NaAlTeS (C2/c) | evGW0 from r2SCAN | minimum direct band gap (evGW0) 4.08 eV
Na3AuO2 (Ibam) | evGW0 from r2SCAN | minimum direct band gap (evGW0) 3.66 eV
Sr3B2N4 (I4/mmm) | evGW0 from r2SCAN | minimum direct band gap (evGW0) 3.81 eV
OsIn2Ga (P4_2/mnm) | evGW0 from r2SCAN | minimum direct band gap (evGW0) 1.17 eV
InAlO3 (R-3) | evGW0 from r2SCAN | minimum direct band gap (evGW0) 5.53 eV
TlInS2 (thallium indium disulfide) (P2_12_12_1) | evGW0 from r2SCAN | minimum direct band gap (evGW0) 3.21 eV; vs lab value: TlInS2 (monoclinic layered, C2/c): smallest direct gap = 2.28 eV (300 K, optical measurements)
SrCaHf2O6 (P2_1/m) | evGW0 from r2SCAN | minimum direct band gap (evGW0) 6.94 eV
BeSc2S4 (Pnma) | evGW0 from r2SCAN | minimum direct band gap (evGW0) 3.69 eV